According to PBEsol, tetragonal Ti2CoAl3 (space group P4/mmm) (on the lattice of Mn2CoAl3) has a density of states within about 0.2 eV of the Fermi level of 0.717 states/eV per atom.
At the LDA level, rhombohedral Ge4TeSe3 (space group R3m) shows a bulk modulus of 49 GPa. Experiment gives Ge4TeSe3 (alloy, P63mc) a bulk modulus of 20 GPa (synchrotron powder XRD in a diamond anvil cell).
According to PET-OMAD-S (machine-learned potential), tetragonal Cs3TaO8 (space group I-42m) has an elastic constant C44 of 8.03 GPa, a Poisson's ratio (Hill average) of 0.336, a longitudinal speed of sound in a polycrystal of 2.904 km/s, a transverse speed of sound in a polycrystal of 1.443 km/s and an elastic Debye temperature of 182.5 K.
According to r2SCAN+rVV10, hexagonal AuZn (space group P-6m2) has a computed band gap of 0.00 eV. In experiments on AuZn (CsCl type, Pm-3m), the band gap is 0 eV (a metal, no gap).
At the PBEsol level, Nb3Ru6MnFe2 (space group Immm) (remark: doubtful: the average over energy may be far from the value at the Fermi level itself, and can even change the other way) shows a density of states within about 0.4 eV of the Fermi level of 0.790 states/eV per atom.
At the HSE06 level, orthorhombic AuAlSSe (space group I212121) shows an electron effective mass of 0.17 m_e.
At the vdW-DF level, tetragonal BaSr2MgO (space group P4/mmm) (remark: doubtful: the cell and its end members may not have kept one structure) shows an energy of mixing from Ba3MgO and Sr3MgO in the Pm-3m structure of -8.777 meV/atom.
At the r2SCAN level, hexagonal Ni3In (space group P63/mmc) (+1.5% biaxial strain in the (11-20) plane) (remark: without LO-TO splitting) shows a highest zone-center phonon of 260 cm-1.
At the LC-ωPBE level, Cu2GaBS4 (space group I-4) (+4.5% uniaxial strain along [100]) shows a computed band gap of 7.68 eV.
At the LAK level, NiPt2Zn (space group P4/mmm) (on the lattice of NiCu2Zn) (remark: doubtful) shows a mean Fermi velocity of 5.301 10⁵ m/s.
According to rVV10, trigonal Sn3PtS6Se2 (space group P3m1) (remark: doubtful: the gap is so narrow that the bands may be crossed or inverted) has a computed smallest direct gap of 0.873 eV.
According to PET-MAD-S 1.6 (machine-learned potential), tetragonal Cu2ZnGeTe4 (space group I-42m) (+0.75% uniaxial strain along [100]) has a volume of 27.3 Å³/atom.
According to AM05, Ba2LaFeO6 (space group Fm-3m) (remark: not the ground state) has a largest spin moment on one atom of 2.354 μB.
At the r2SCAN level, cubic PtGe2 (platinum digermanide) (space group Fm-3m) shows a volume of 18.1 Å³/atom. Experiment gives PtGe2 (Pnnm) a volume of 17.39 Å³/atom (diffraction).
At the PBEsol level, monoclinic YZnIn2 (space group C2/m) shows a density of states within about 0.4 eV of the Fermi level of 0.352 states/eV per atom.
According to PBEsol, tetragonal Ga2GeSe (space group I-42d) (at 8 GPa) has a computed band gap of 0.97 eV.